{"formula": "rhombohedral PtSnZrSe6", "sg": "R3", "case": "(0001) in-plane biaxial strain of +0.8%", "xc": "DFT (LDA)", "theoretical band gap Eg [eV]": 0.22}
{"formula": "BaSrHf2O6", "sg": "Fm-3m", "case": "+1% biaxial strain in the (111) plane", "xc": "HSE06@PBE", "theoretical band gap Eg [eV]": 5.24}
{"formula": "hexagonal silicon carbide (SiC)", "sg": "P63/mmc", "case": "at p = 4 GPa", "measured": "SiC (4H, P63mc) at ambient pressure: band gap 3.28 eV", "xc": "rev-vdW-DF2", "remark": "doubtful: the gap is so narrow that the bands may be crossed or inverted", "theoretical band gap Eg [eV]": 0.06}
{"formula": "orthorhombic TiGeO4", "sg": "Cmmm", "case": "lattice fixed to that of SiGeO4", "xc": "DFT (LDA)", "theoretical band gap Eg [eV]": 1.29}
{"formula": "trigonal ordered WS0.25Se1.75", "sg": "P3m1", "case": "+3.6% strain applied along the [1-100] axis", "xc": "HSE06@PBE", "theoretical band gap Eg [eV]": 1.06}
{"formula": "SnSe2", "sg": "P-3m1", "case": "on the lattice of PtSe2", "measured": "unstrained SnSe2 (phase not stated): band gap 1.0 eV (indirect, bulk)", "xc": "HSE03", "theoretical band gap Eg [eV]": 0.00}
{"formula": "trigonal In2GaBN4", "sg": "P3m1", "xc": "DFT-PBE", "theoretical band gap Eg [eV]": 0.45}
{"formula": "Hf3Si3N8", "sg": "R-3m", "xc": "DFT-HSE06", "theoretical band gap Eg [eV]": 2.48}
{"formula": "trigonal ReMoW2Se8", "sg": "P3m1", "case": "(10-10) in-plane biaxial strain of -2.25%", "xc": "PBE+D3(BJ)", "theoretical band gap Eg [eV]": 0.00}
{"formula": "h-boron nitride", "sg": "P63/mmc", "measured": "band gap 6.0 eV (hexagonal, direct)", "xc": "GW (G0W0@PBE)", "theoretical band gap Eg [eV]": 4.87}
{"formula": "rhombohedral LuYO3", "sg": "R32", "xc": "r²SCANh", "theoretical band gap Eg [eV]": 5.70}
{"formula": "TiWO5", "sg": "Pmn21", "case": "at 15 GPa", "xc": "r²SCAN+SOC", "theoretical band gap Eg [eV]": 1.11}
{"formula": "silicon-I", "measured": "band gap 1.1 eV (diamond structure, 0 K)", "xc": "DFT-PBE", "theoretical band gap Eg [eV]": 0.61}
{"formula": "trigonal GaYN2", "sg": "P3m1", "case": "lattice fixed to that of InGaN2", "xc": "vdW-DF2", "theoretical band gap Eg [eV]": 0.90}
{"formula": "Cs2Tl2I3Cl3", "sg": "R3m", "case": "+0.5% biaxial strain in the (0001) plane", "xc": "HSE06@PBE", "theoretical band gap Eg [eV]": 1.12}
{"formula": "monoclinic GeSi2", "sg": "C2/m", "case": "+1.2% strain applied along the [100] axis", "xc": "PBE0", "theoretical band gap Eg [eV]": 1.67}
{"formula": "TiRh", "sg": "P4/mmm", "measured": "TiRh (phase not stated): band gap 0 eV (a metal, no gap)", "xc": "PW91", "theoretical band gap Eg [eV]": 0.00}
{"formula": "tetragonal ordered Hf0.25Zr0.5Ti0.25O2", "sg": "P-4m2", "xc": "mBJ", "theoretical band gap Eg [eV]": 3.33}
{"formula": "cubic NbLaCa2O6", "sg": "Fm-3m", "xc": "HSE06@PBE", "theoretical band gap Eg [eV]": 4.57}
{"formula": "rhombohedral ordered Cd0.25Zn0.75S0.75Se0.25", "sg": "R3m", "case": "-1.5% strain applied along the [0001] axis", "xc": "WC", "theoretical band gap Eg [eV]": 1.32}
{"formula": "orthorhombic lanthanum tantalate (LaTaO4)", "sg": "Cmmm", "xc": "DFT-PBE", "theoretical band gap Eg [eV]": 2.40}
{"formula": "WMoS4", "case": "sheet, +0.8% uniaxial strain along a shortest lattice vector", "xc": "revPBE", "theoretical band gap Eg [eV]": 1.56}
{"formula": "LiCrAsI", "sg": "P3m1", "xc": "revPBE", "remark": "doubtful: the gap is so narrow that the bands may be crossed or inverted", "theoretical band gap Eg [eV]": 0.03}
{"formula": "hexagonal titanium dioxide (TiO2)", "sg": "P6222", "measured": "TiO2 (phase not stated): band gap 3.1 eV (298 K)", "xc": "optB88-vdW", "theoretical band gap Eg [eV]": 3.34}
{"formula": "rock-salt strontium telluride", "case": "(111) in-plane biaxial strain of -3.6%", "measured": "unstrained SrTe (Fm-3m): smallest direct gap 3.6 eV (optical spectroscopy)", "xc": "GW (G0W0@PBE)", "theoretical band gap Eg [eV]": 2.43}
{"formula": "orthorhombic ordered Mg0.4Cd0.2Zn0.4Te", "sg": "Imm2", "case": "under biaxial strain of +1.5% in the (010) plane, other dimensions fixed", "xc": "PBE0+D3(BJ)-ATM", "theoretical band gap Eg [eV]": 2.77}
{"formula": "Ti2Sn2S7Se", "case": "sheet, +0.8% uniaxial strain along a shortest lattice vector", "xc": "DFT (LDA)", "theoretical band gap Eg [eV]": 0.00}
{"formula": "ZrHf2SSe5", "sg": "P3m1", "case": "+0.5% uniaxial strain along [0001]", "xc": "HSE06@PBE", "theoretical band gap Eg [eV]": 1.17}
{"formula": "triclinic Al3Ga3AsP5", "sg": "P1", "case": "at p = 0.5 GPa", "xc": "HSE06@PBE", "theoretical band gap Eg [eV]": 2.22}
{"formula": "InAlN2", "sg": "P3m1", "case": "-1.5% uniaxial strain along [0001]", "measured": "Al0.5In0.5N (alloy, wurtzite, P63mc): optical gap 2.56 eV (film, sputtered on sapphire, degenerate n-type 10^20-10^21 cm-3, Burstein-Moss shifted)", "xc": "PBE0@PBE", "theoretical band gap Eg [eV]": 2.81}
{"formula": "tetragonal CdSnCs2I6", "sg": "P4/m", "case": "lattice fixed to that of Cs2SnGeI6", "xc": "DFT-PBE", "theoretical band gap Eg [eV]": 0.56}
{"formula": "Sn2HfSiO8", "sg": "Cmm2", "case": "on the lattice of Sn2GeSiO8", "xc": "DFT-PBE", "theoretical band gap Eg [eV]": 2.12}